willemite-II silicon nitride in I4̄3d / HSE06@PBE / calculated VBM–CBM gap: 5.6 eV; vs measured: Si3N4 (amorphous): band gap 5.0 eV (approximate value)
MgSc₂GeO₆ in P2₁/c / rigid-ion Morse (force field) / polycrystalline shear modulus in the Voigt-Reuss-Hill approximation: 91.46 GPa / Young's modulus (Voigt–Reuss–Hill average): 230.7 GPa / Voigt-Reuss-Hill Poisson ratio ν_VRH: 0.261 / longitudinal sound velocity vl (polycrystalline): 7.926 km s⁻¹ / S-wave velocity of the polycrystalline material: 4.508 km s⁻¹ / Debye temperature ΘD from the average sound velocity: 682.7 K
LiNbS2 in P-6m2, -1.5% biaxial strain in the (0001) plane / PBE / N(E) within ~0.4 eV of EF: 0.328 states/eV per atom / E_strained − E_unstrained: 4.165 meV per atom / direction-averaged in-plane stress σip (positive for tension): -2.692 GPa
B₂AsSb in P3m1, under biaxial strain of -2.4% in the (0001) plane / HSE06@PBE / calculated lowest direct bandgap: 2.216 eV
Mg₅ZnO₆ in Cmmm, +1% equibiaxial strain in (001), other strain components zero / LDA / E_strained − E_unstrained: 2.283 meV per atom / direction-averaged in-plane stress σip (positive for tension): 3.826 GPa
TiCr₃O₆ in R3, ε_[11̄00] = +1%, uniaxial / PBEsol / lattice parameter a: 4.919 Å / unit-cell edge length c: 13.76 Å / density ρ: 5.213 g/cm^3 / mean nearest-neighbour (NN) spacing: 1.949 Å / minimum first-shell distance around Cr: 1.946 Å / d_max from Cr to its first coordination shell: 2.016 Å
LiNi₃Cu₃Ga in Amm2, in the unit cell of LiNi₃Cu₃Sn / AM05 / calculated VBM–CBM gap: 0.0 eV
Zr₃Ta₃Sn₄ in Amm2, in the unit cell of Zr₃Ta₃Pb₄ / vdW-DF-cx / calculated VBM–CBM gap: 0.0 eV
VNbN in P3m1 / PBEsol / cell volume per atom: 12 Å3/atom
BN in F-43m / r2SCAN / cell volume per atom: 6 Å3/atom; vs measured: volume 5.91 Å³/atom (diffraction)
CdZnO2 in P-4m2, +0.5% biaxial strain in the (100) plane / r2SCAN / calculated lowest direct bandgap: 0.355 eV
Cd4S3Se in P3m1 / PBE+D3 / directionally averaged hole effective mass (harmonic mean): 0.311 m₀